{"compound": "Cs3Bi2Br9 perovskite", "method": "LDA", "formation energy [eV/atom]": -1.24}
{"compound": "α-Na2IrO3", "method": "HSE06+D3", "formation energy [eV/atom]": -1.30}
{"compound": "double perovskite Ba2YbTaO6", "method": "r²SCAN0", "formation energy [eV/atom]": -3.53}
{"compound": "PbBrF", "space_group": "P4/nmm", "method": "revTPSS", "formation energy [eV/atom]": -1.65}
{"compound": "tetragonal ADA (NH6AsO4)", "method": "BLYP", "formation energy [eV/atom]": -0.80, "experiment": "formation enthalpy = -1059.8 kJ/mol (single crystal, 298.15 K)"}
{"compound": "monoclinic WO2", "method": "revPBE+D3", "formation energy [eV/atom]": -1.78, "experiment": "formation enthalpy = -589.5 kJ/mol (298.15 K)"}
{"compound": "Rh2 Sm1", "space_group": "Fd-3m, #227", "method": "MS2", "formation energy [eV/atom]": -0.66, "experiment": "formation enthalpy = -196.5 kJ/mol, or -0.6789 eV/atom (direct synthesis calorimetry at 1273 K)"}
{"compound": "cubic BaTiO3", "space_group": "Pm-3m, #221", "method": "HSEsol", "formation energy [eV/atom]": -3.34, "experiment": "BaTiO3 (P4mm): formation enthalpy = -1659.8 kJ/mol (298 K)"}